## rhombohedral Zr4TaC3N2 (space group R-3m)
PET-OMAD-S (machine-learned potential) results
incompressibility: 243 GPa

## tetragonal BaIrRhP2 (space group I-4m2)
PET-OMat-S (machine-learned potential) results
remark: without LO-TO splitting
ω_max(Γ): 372 cm^-1

## monoclinic Ca2Pb4Se3S3 (space group P2/m)
HISS results
computed minimum direct band gap: 1.720 eV
mh* (harmonic average over directions): 0.243 m_0

## Au2AlInO4 (space group R-3m)
HISS results
computed minimum direct band gap: 3.276 eV

## monoclinic C3H6NSb (space group C2/c), at p = 4 GPa
rVV10 results
lowest zone-center optical phonon frequency (negative if imaginary): 37.26 cm^-1

## monoclinic La4ZnCd2HgSi4 (space group C2), at p = 4.5 GPa
r²SCAN results
a-axis length: 6.085 Å
b-axis lattice constant: 15.04 Å
c: 6.081 Å
calculated density: 6.915 g/cc
average nearest-neighbor distance: 2.713 Å
smallest first-neighbour distance of silicon: 2.369 Å

## orthorhombic Na2PtS2 (space group Immm)
WC results
computed minimum direct band gap: 1.442 eV

## orthorhombic SrPdFeAl5 (space group Imm2)
PET-OMat-S (machine-learned potential) results
Voigt–Reuss–Hill shear modulus: 37.31 GPa
Young's modulus (Voigt–Reuss–Hill average): 94.11 GPa
ν (Hill average): 0.261
vL (polycrystal): 5.199 km s⁻¹
S-wave velocity of the polycrystalline material: 2.955 km s⁻¹
Debye temperature ΘD from the average sound velocity: 368.5 K

## tetragonal Pb5SnSe3S3 (space group P4/mmm)
PET-MAD-S 1.6 (machine-learned potential) results
Voigt–Reuss–Hill shear modulus: 24.94 GPa
Young's modulus (Voigt–Reuss–Hill average): 64.47 GPa
stiffness matrix element C11: 84.69 GPa
stiffness matrix element C12: 54.36 GPa
stiffness matrix element C13: 16.85 GPa
stiffness matrix element C33: 120.7 GPa

## monoclinic Zr2Ti2S7Se (space group Cm)
r²SCAN results
formation enthalpy: -1.61 eV per atom

## orthorhombic HfRh5 (space group Cmmm)
r²SCAN+SOC results
remark: doubtful: it includes the strain energy of another functional's geometry
formation enthalpy: -0.49 eV per atom

## rhombohedral CuSb2PtO6 (space group R3)
MACE-MPA-0 (machine-learned potential) results
lowest zone-center optical phonon frequency (negative if imaginary): 78.49 cm^-1

## tetragonal HfMn2As2 (space group I4/mmm)
SevenNet-0 (machine-learned potential) results
remark: doubtful: it relaxed to a cell whose proportions differ from the given one's by over 8%
formation enthalpy: -0.35 eV per atom

## rock-salt YN (space group Fm-3m)
HSE results
computed minimum direct band gap: 1.537 eV
experiment: smallest direct gap = 1.45 eV (powder, optical absorption edge)

## Rh6CoCuGa8 (space group I4/mmm)
GGA-PBEsol results
DOS near EF (about ±0.4 eV): 0.438 states/eV per atom
spin polarisation near the Fermi level: -0.78 %
largest local spin magnetic moment μ_spin: 0.377 Bohr magnetons

## tetragonal Nb5Ni2 (space group I4/mmm)
HSEsol results
computed VBM–CBM gap: 0.00 eV